MgHf2N3I (space group P4/mmm), (110) surface, 11.2 Å film / PET-OMat-S (machine-learned potential) / surface energy: 0.48 J/m²
monoclinic Ge5C7 (space group #8) / PET-MAD-S 1.6 (machine-learned potential) / bulk modulus: 116 GPa
monoclinic Ge5SiP6 (space group #8), 2D sheet, 1 layer / PBE+D3(BJ) / ionization potential: 5.66 eV
tetragonal CoFeMn (space group #107) / PBEsol / volume: 10.9 Å³ per atom
monoclinic SnGeSeTe (space group #6), 2D sheet, 2 layers / r²SCAN+rVV10 / hole mass (harmonic mean over directions): 0.228 m_e
lonsdaleite germanium, (11-20)-oriented surface, 8.0 Å film, hydrogen-capped / r²SCAN / ionization potential: 4.82 eV
orthorhombic TiHfGe2Si2 (space group #22), (110)-oriented surface, 4.4 Å film / PBEsol / calculated band gap: 0.00 eV
orthorhombic Al2Ga2Sb3As (space group #42) / PBEsol / bulk modulus: 57 GPa
monoclinic AlGaNa2O4 (space group #12), neutral Ga on the Al site, 32-atom cell, from the pure elements / PBE (remark: doubtful: it includes the strain energy of another functional's geometry) / defect formation energy: 2.81 eV
hexagonal NbLuSe4 (space group #187), substitutional Mo impurity at the Nb site, under -1% of biaxial strain in the (0001) plane, 1 in 4 / PBE (remark: doubtful: it includes the strain energy of another functional's geometry) / substitution energy: 0.76 eV
rhombohedral ZnMnTe2 (space group #160), neutral Te on the Mn site, 28-atom cell / HSEsol (remark: not the ground state) / largest spin moment on one atom: 4.434 μB
trigonal Ga4TeSe2S (space group #156), neutral missing Se atom (site 1 of 2), 32-atom cell, from the pure elements / SevenNet-l3i5+D3(BJ) (machine-learned potential) / defect formation energy: 2.52 eV
Sc2GaAlO6 (space group R3), neutral Al-on-Ga antisite, 40-atom cell / PBEsol / mean outward shift of the defect site's first shell of neighbours: -0.057 Å / largest shift of a host atom: 0.066 Å
triclinic TaNa4Sb3O12 (space group #2) / r²SCAN / volume: 11.4 Å³ per atom
monoclinic Au4MnSc (space group #12), (010)-oriented surface, 3.6 Å film / MACE-MPA-0 (machine-learned potential) / surface energy: 1.10 J/m²
rhombohedral SnPS3 (space group #148), 2D sheet, 2 layers / PBE0@PBE / electron affinity: 3.54 eV
monoclinic WGeSi (space group #12) / PET-MAD-S 1.6 (machine-learned potential) / volume: 14.2 Å³ per atom
cubic lithium arsenide (space group #221), (111)-oriented surface, 6.8 Å film / PBEsol / mean distance to the nearest neighbour: 2.674 Å / distance between the film's outermost nuclei: 4.412 Å / shortest distance between two atoms: 2.666 Å
YSc2N3 (space group C2/m), Ba substituting for Y, 1 in 5 / PBEsol / lattice constant a: 5.688 Å / lattice constant b: 9.997 Å / lattice constant c: 3.288 Å / mean distance from the doped site to its 6 nearest neighbours: 2.545 Å / change in volume per atom: 3.700 %
monoclinic AlCo8Ta3 (space group #12) / RPBE / density of states within about 0.4 eV of the Fermi level: 0.715 states/eV per atom
rhombohedral InSc4N5 (space group #166) / PBEsol / static permittivity: 50.4
orthorhombic NiCoSi4 (space group #74), neutral missing Si atom (next to 1 Co and 3 Ni), 24-atom cell / PBEsol / density of states within about 0.4 eV of the Fermi level: 0.327 states/eV per atom
PbSnSTe (space group R3m) / LDA (remark: without LO-TO splitting) / top optical phonon: 166 cm⁻¹
cubic Bi2Rb (space group #227) / r²SCAN / lattice constant a: 9.625 Å [measured: a = 9.586 Å (cubic MgCu2-type Laves phase, time-of-flight neutron powder diffraction)]
cubic tungsten trioxide / PBE / calculated widest gap near the Fermi level: 0.616 eV / calculated gap between filled and empty levels: 0.616 eV [measured: WO3 (P21/c): band gap = 2.6 eV (bulk)]
rhombohedral SrBaNF (space group #160), (11-20)-oriented surface, 5.8 Å film / PBE+D4 (remark: doubtful: it includes the strain energy of another functional's geometry) / surface energy: 0.91 J/m²
trigonal In2GaH9 (space group #164) / PBE / density: 3.247 g/cm³ / lattice constant a: 5.293 Å / lattice constant c: 6.502 Å / mean distance from In to its 6 nearest neighbours: 1.919 Å
orthorhombic silver indium sulfide, (110)-oriented surface, 10.6 Å film / r²SCAN+rVV10 / electron affinity: 4.92 eV
hexagonal magnesium sulfide (space group #186) / PBE0@PBE / calculated widest gap near the Fermi level: 5.200 eV / calculated gap between filled and empty levels: 5.200 eV
ZrTi2N3 (space group P-3m1), (10-10) surface, 8.0 Å film / PW91 / work function: 3.55 eV
In2TeSe (space group Cm), sheet, 1 layer / r²SCAN+D3(BJ) / calculated band gap: 1.82 eV
orthorhombic W2TaCN2 (space group #38) / PBE (remark: without LO-TO splitting) / top optical phonon: 640 cm⁻¹